First-principles data

formula & symmetry & system & measured & method & volume per atom [Å^3/atom] \\
\hline
alpha-aluminum fluoride & R$\bar{3}$c, #167 & - & volume 10.92 Å³/atom (diffraction) & DFT (PBE) & 12 \\
CuPt-ordered In$_2$PAs & R3m, #160 & biaxial ε$_∥$ = +1.5%, (10$\bar{1}$0) plane & - & PET-OMAD-S (machine-learned potential) & 27 \\
tantalum titanium silicide (TaTi$_3$Si$_4$) & Pmmm, #47 & biaxial ε$_∥$ = +3%, (001) plane & - & DFT (PBEsol) & 15 \\
Fe$_5$B$_2$Si & I4/mcm, #140 & biaxial ε$_∥$ = -0.8%, (001) plane & - & DFT (PBE) & 10 \\
ZrTiO4 & Cmmm & - & - & DFT (PBEsol) & 11 \\
tantalum niobium oxide (TaNbO$_5$) & Cmcm, #63 & - & - & DFT (PBE) & 19 \\
zinc-blende aluminum arsenide & - & uniaxial strain ∥ [111]: +0.75% & unstrained AlAs (F-43m): volume 22.67 Å³/atom (diffraction) & GFN1-xTB (tight binding) & 22 \\
Sn2NF4Cl & Pmmm & - & - & DFT-LDA & 20 \\